Computed values

GGA-PBEsol gives breithauptite (NiSb) in P63/mmc (+3% uniaxial strain along [0001]) a DOS within ~0.2 eV of E$_F$ of 0.474 states/eV per atom, a mean carrier speed at the Fermi energy of 6.486 10⁵ m/s, an isotropically averaged Drude plasma energy of 6.462 eV, a basal-plane Drude plasma energy ħω_p of 6.606 eV, a c-axis Drude plasma frequency of 6.165 eV and a direction-averaged resistivity scaling figure of merit (ρ$_{0λ}$) of 9.551 10⁻¹⁶ Ω m². GGA-PBEsol predicts that nickeline (NiAs) in P6$_3$/mmc, No. 194 has a ρ$_{calc}$ of 7.989 g/cm^3, a ⟨d$_{NN}$⟩ of 2.419 Å, a lattice constant a of 3.601 Å, a lattice constant c of 4.946 Å and an As-site bond length averaged over the 6 nearest neighbours of 2.419 Å. Experimentally, it has a density of 7.776 g/cm³ (niccolite, X-ray density) and a = 3.61, c = 5.03 Å (NiAs type). GGA-PBEsol predicts that cubic CeO$_2$ (-2% axial strain in the [111] direction) (remark: doubtful) has a harmonic mean of the directional hole effective masses of 1.343 m_e. SevenNet-l3i5 (machine-learned potential) gives ZnTe (+1.6% biaxial (001) strain at constant perpendicular cell length) (remark: without LO-TO splitting) a maximum zone-center phonon frequency (no LO-TO splitting) of 159 cm⁻¹. As measured, unstrained ZnTe (zinc blende, F-43m) has a highest zone-centre phonon of 177 cm⁻¹ (single crystal, 300 K, off-resonance Raman). GGA-PBE predicts that ZnSe (biaxial ε$_∥$ = +2%, (001) plane) has a strain energy per atom of 4.012 meV per atom and an average in-plane stress (tensile positive) of 1.388 GPa. HSE gives macedonite (PbTiO$_3$) (biaxial ε$_∥$ = -2%, (001) plane) a computed bandgap of 3.0 eV. PET-OMat-S (machine-learned potential) predicts that tetragonal MgCd$_2$S$_3$ in I$\bar{4}$m2, No. 119 has a lattice thermal conductivity at 300 K, averaged over x, y and z of 9.695 W/mK, a lattice thermal conductivity perpendicular to the c axis at 300 K of 10.58 W/mK and a direction-averaged lattice contribution to the thermal conductivity at 300 K with every element isotopically pure of 9.964 W/mK. PET-OMAD-S (machine-learned potential) predicts that β-HgS has a bulk modulus B of 58 GPa. As measured, HgS (cinnabar, P3121) has a bulk modulus of 19.4 GPa (diamond-anvil powder XRD). PET-OMat-S (machine-learned potential) predicts that wurtzite GaN in P63mc (-1% uniaxial strain along [0001]) has a volume per atom of 12 Å^3/atom. When unstrained GaN (P63mc) is measured, the volume is 11.52 Å³/atom (diffraction). LAK gives zinc-blende CdTe in F-43m (at 4.5 GPa) an electron band mass of 0.11 m_e. In experiments on CdTe (zincblende, F-43m) at ambient pressure, the electron mass is 0.096 m_e (298 K). DFT-LDA gives defect chalcopyrite HgGa$_2$S$_4$ in I$\bar{4}$, No. 82 an electron band mass of 0.18 m_e. GGA-PBEsol predicts that tetragonal In$_2$AlP$_2$As in I$\bar{4}$m2, No. 119 has a volume per atom of 24 Å^3/atom. GGA-PBEsol predicts that CdZnS2 in R3m (remark: without LO-TO splitting) has a maximum zone-center phonon frequency (no LO-TO splitting) of 324 cm⁻¹. r²SCAN gives B2 TiAl in Pm$\bar{3}$m, No. 221 (at the lattice parameters of TiMo) a computed bandgap of 0.0 eV. Experimentally, unstrained TiAl (phase not stated) has a band gap of 0 eV (metallic, no gap). r²SCAN predicts that L12 ScGa3 in Pm-3m (remark: without LO-TO splitting) has a maximum zone-center phonon frequency (no LO-TO splitting) of 256 cm⁻¹. r²SCAN gives trigonal ZrSiC$_2$ in P3m1, No. 156 a formation energy of -0.1 eV per atom. GGA-PBEsol gives tetragonal Cd$_2$SnSSe$_2$ in I4mm, No. 107 a bulk modulus B of 65 GPa. GGA-PBEsol gives KTaO3 in Pm-3m (at 5 GPa) (remark: without LO-TO splitting) a maximum zone-center phonon frequency (no LO-TO splitting) of 566 cm⁻¹. In the lab, KTaO3 (Pm-3m) at ambient pressure shows a highest zone-centre phonon of 543 cm⁻¹ (powder, 300 K, infrared reflectivity). GGA-PBEsol predicts that hcp Y in P63/mmc has a C13 of 24.14 GPa, a C33 of 83.40 GPa, a C44 of 25.93 GPa, a Poisson's ratio (Voigt–Reuss–Hill average) of 0.239, a longitudinal sound speed in the polycrystalline material of 4.061 km s⁻¹ and a polycrystalline transverse sound velocity of 2.378 km s⁻¹. Experiment gives Y (P63/mmc) a C13 of 20 GPa, a C33 of 76.9 GPa (hcp, single crystal, 300 K), a C44 of 24.31 GPa (hcp, single crystal, 300 K, adiabatic), a Poisson's ratio of 0.246 (hcp), a longitudinal speed of sound of 4.1 km/s (293 K) and a transverse speed of sound of 2420 m/s (α). DFT-LDA gives cubic ordered Mg$_2$Si$_{0.75}$Ge$_{0.25}$ in Pm$\bar{3}$m, No. 221 a formation energy of -0.2 eV per atom. GGA-PBEsol gives trigonal ScInGaN$_3$ in P3m1, No. 156 a lowest zone-center optical phonon frequency (negative if imaginary) of 110.9 cm⁻¹, an average high-frequency dielectric constant of 9.398 and a directionally averaged long-wavelength refractive index of 3.066. PET-OMAD-S (machine-learned potential) predicts that Au2Pb in Fd-3m has a volume per atom of 21 Å^3/atom. Experimentally, it has a volume of 20.75 Å³/atom (diffraction). GGA-PBEsol predicts that cristobalite-type BPO4 in I-4 (at 4 GPa) has a lattice constant a of 4.238 Å, a lattice constant c of 6.651 Å, a ρ$_{calc}$ of 2.941 g/cm^3, a ⟨d$_{NN}$⟩ of 1.474 Å, a distance from oxygen to the closest atom in its first coordination shell of 1.461 Å and a d$_{max}$ from O to its first coordination shell of 1.538 Å. Experimentally, BPO4 (I-4) at ambient pressure has a density of 2.81 g/cm³. Experimentally, BPO4 (high-cristobalite type, I-4) at ambient pressure has a = 4.334 Å. GGA-PBEsol gives 3C-SiC in F-43m (at 9 GPa) a lattice constant a of 4.304 Å, a ρ$_{calc}$ of 3.339 g/cm^3, a ⟨d$_{NN}$⟩ of 1.864 Å, a distance from silicon to the closest atom in its first coordination shell of 1.864 Å, a d$_{max}$ from Si to its first coordination shell of 1.864 Å and a volume strain ε$_V$ of -3.714 %. Experimentally, SiC (3C, F-43m) at ambient pressure has a density of 3.21 g/cm³. Experimentally, SiC (β (cubic), F-43m) at ambient pressure has a = 4.36 Å. r²SCAN predicts that Pt in Fm-3m (+1.2% biaxial strain in the (001) plane) has a volume per atom of 15 Å^3/atom. Measurements on unstrained Pt (Fm-3m) find a volume of 15.09 Å³/atom (diffraction). PBEsol+SOC predicts that hexagonal BaScGeH in P$\bar{6}$m2, No. 187 (remark: doubtful: it includes the strain energy of another functional's geometry) has a formation energy of -0.6 eV per atom. DFT-LDA predicts that orthorhombic SrPb in Cmcm, No. 63 has a volume per atom of 34 Å^3/atom. Experimentally, SrPb (Cmcm) has a volume of 35.66 Å³/atom (diffraction). GLLB-SC predicts that antifluorite Rb$_2$Se in Fm$\bar{3}$m, No. 225 (+2.4% biaxial (001) strain at constant perpendicular cell length) has an electron band mass of 0.41 m_e. GGA-PBEsol gives body-centered cubic Na (at p = 4 GPa) an electrical resistivity at 300 K of 1 micro-ohm cm. As measured, Na (bcc, Im-3m) at ambient pressure has a resistivity of 4.2 μΩ cm (273 K). GGA-PBEsol predicts that cubic KNa$_2$Sb in Fm$\bar{3}$m, No. 225 (remark: without LO-TO splitting) has a maximum zone-center phonon frequency (no LO-TO splitting) of 146 cm⁻¹. GGA-PBEsol gives matlockite-type BaFCl in P4/nmm (at 6 GPa) a G$_H$ of 25.33 GPa, a Young's modulus (Voigt–Reuss–Hill average) of 68.38 GPa, a C11 of 108.5 GPa, a C12 of 54.12 GPa and a C13 of 63.98 GPa. Experiment gives BaFCl (P4/nmm) at ambient pressure a C11 of 71.9 GPa (sound velocities), a C12 of 28.2 GPa (sound velocities) and a C13 of 31.9 GPa (sound velocities). PBEsol+D3(BJ) gives rhombohedral KS$_3$Br in R3m, No. 160 (remark: doubtful) an electron band mass of 1.62 m_e.